Cu3Au-type Cu<sub>3</sub>Pt
functional: PET-OMat-S (machine-learned potential)
ΔH<sub>f</sub>: -0.15 eV per atom
measured: formation enthalpy -43.2 kJ/mol, or -0.112 eV per atom

C24H12 (P21/c), at 1 GPa
functional: HSE06+D3(BJ)
theoretical minimum direct band gap: 3.100 eV
measured: C24H12 (P21/c): optical gap 2.8 eV (film, 100 nm, electron energy-loss spectroscopy)

Al<sub>2</sub>Ga<sub>3</sub>In<sub>2</sub>N<sub>7</sub> (R3m)
functional: r2SCAN
m<sub>e</sub>*: 0.17 m₀

monoclinic WO3 (P21/c), +1% biaxial strain in the (010) plane
functional: DD-RSH-CAM+SOC
theoretical E<sub>gap</sub>: 3.25 eV
measured: unstrained WO3 (P21/c): band gap 2.6 eV